First-principles data

Compound  Space group  System  Method  Result  lab value
Al4HfZrC5  R3m  N substituting for C (site 4 of 5), 20% N  PBEsol  a 3.304 Å; c 40.15 Å; average distance from the dopant site to its 5 nearest neighbors 2.044 Å; change in cell volume per atom -2.502 %  -
InGa3Te2Se2  P3m1  point defect Sn_Ga (next to 1 Ga and 3 Te), 1 in every 12 substituted  PBE+D3(BJ)  a 4.011 Å; c 16.33 Å; average distance from the dopant site to its 4 nearest neighbors 2.783 Å; change in cell volume per atom 1.275 %  -
InGaSeTe  R3m  point defect Hg_In, with 14.3% mercury and -2.4% equibiaxial strain parallel to (0001) in the ordered crystal's frame  PBE+D3(BJ)  a 3.962 Å; c 24.80 Å; average distance from the dopant site to its 4 nearest neighbors 2.674 Å; change in cell volume per atom -1.562 %  -
In5P3As2  Cm  Si substituting for As (site 1 of 2), 16.7% Si  r²SCAN  a 14.05 Å; unit-cell edge length b 4.215 Å; c 10.36 Å; average distance from the dopant site to its 4 nearest neighbors 2.567 Å; change in cell volume per atom -0.179 %  -
BN (boron nitride)  P-6m2  -  rev-vdW-DF2  a 2.511 Å; c 6.476 Å; crystallographic density D_x 2.332 g/cm^3; mean nearest-neighbour distance 1.449 Å; average nearest-neighbor distance around B (CN = 3) 1.449 Å  a = 2.504, c = 6.674 Å (α-BN, graphite type); BN (cubic (c-BN), F-43m): density 3.49 g/cm³
AlB2-type VB2  P6/mmm  Ti substituting for V, 1 in 8  PBE  a 3.004 Å; c 3.059 Å; average distance from the dopant site to its 12 nearest neighbors 2.322 Å; change in cell volume per atom 1.015 %  -
Sn2GeSi3N8  Pm  point defect Sb_Si (site 3 of 3), 1 in every 6 substituted  PBE  a 8.248 Å; unit-cell edge length b 3.195 Å; c 8.212 Å; average distance from the dopant site to its 4 nearest neighbors 2.064 Å; change in cell volume per atom 5.802 %  -
Hf3ZrTi2N6  Pm  point defect C_N (site 6 of 6), 1 in every 12 substituted  PBE  a 5.482 Å; unit-cell edge length b 3.168 Å; c 7.733 Å; average distance from the dopant site to its 6 nearest neighbors 2.197 Å; change in cell volume per atom 0.581 %  -
MnFeNi6  Fm-3m  point defect Ti_Mn, 1 in every 4 substituted  PBEsol  a 7.009 Å; average distance from the dopant site to its 12 nearest neighbors 2.489 Å; change in cell volume per atom 0.513 %  -
Ag2ZnSnTe4  I-4  In substituting for Sn, 1 in 4  PBEsol  a 6.301 Å; c 12.51 Å; average distance from the dopant site to its 4 nearest neighbors 2.796 Å; change in cell volume per atom -0.425 %  -
Mo2S2SeTe  P3m1  -  PBE+D3(BJ)  a 3.265 Å; c 12.66 Å  -
CaGa  Cmcm  -  PBEsol  a 3.946 Å; unit-cell edge length b 11.47 Å; c 4.383 Å; crystallographic density D_x 3.676 g/cm^3; mean nearest-neighbour distance 2.886 Å; smallest interatomic separation 2.684 Å  a = 4.193, b = 11.447, c = 4.385 Å (diffraction, on the paper's own axes)
InVC2  R3m  -  PBEsol  a 3.405 Å; c 16.30 Å  -
KAlF4 (potassium tetrafluoroaluminate)  I-4m2  point defect Pb_K, 1 in every 8 substituted  PBE  a 7.287 Å; c 3.845 Å; average distance from the dopant site to its 8 nearest neighbors 2.960 Å; change in cell volume per atom 1.379 %  -
Ti2Cd  I4/mmm  -  r²SCAN  a 2.846 Å; c 13.48 Å  a = 2.865 Å (C11b)
In2Ga2SSe3  P3m1  point defect Pb_In (next to 1 Ga and 3 S), 12.5% Pb substitution  PBE+D3(BJ)  a 3.882 Å; c 16.36 Å; average distance from the dopant site to its 4 nearest neighbors 2.725 Å; change in cell volume per atom 1.881 %  -
ordered Sn0.75Ge0.25  P-4m2  -1.6% biaxial strain in the (001) plane  PBE  a 4.478 Å; c 6.547 Å  -
Cd2HgTe3  Pm  -  r²SCAN  a 8.038 Å; unit-cell edge length b 4.645 Å; c 11.37 Å  -
ordered W0.5Mo0.5N  P-3m1  point defect Nb_W, 1 in every 9 substituted  PBEsol  a 2.833 Å; c 5.693 Å; average distance from the dopant site to its 6 nearest neighbors 2.179 Å; change in cell volume per atom 0.350 %  -
Hf4S5ClSe2  P3m1  middle pair  r2SCAN+D3(BJ)  a 7.269 Å; c 12.01 Å; closest separation of the Cl atom pair 5.106 Å  -
4H-germanium  -  -  r²SCAN  a 4.006 Å; c 13.15 Å; crystallographic density D_x 5.279 g/cm^3; mean nearest-neighbour distance 2.453 Å; closest contact distance among atoms other than hydrogen 2.452 Å  a = 3.99, c = 13.107 Å (4-layer polytype, powder X-ray diffraction refinement); Ge (cubic, Fd-3m): density 5.323 g/cm³ (298 K)
rock-salt yttrium nitride  Fm-3m  point defect Hf_Y, 1 in every 16 substituted  r²SCAN  a 4.866 Å; average distance from the dopant site to its 6 nearest neighbors 2.304 Å; change in cell volume per atom -1.861 %  -
CaCdGeP2  P6_3mc  -  PBEsol  a 3.956 Å; c 16.73 Å  -
MgSiO3 (magnesium metasilicate)  R32  point defect Sn_Si, 1 in every 8 substituted  PBE  a 4.951 Å; c 13.08 Å; average distance from the dopant site to its 6 nearest neighbors 2.063 Å; change in cell volume per atom 3.729 %  -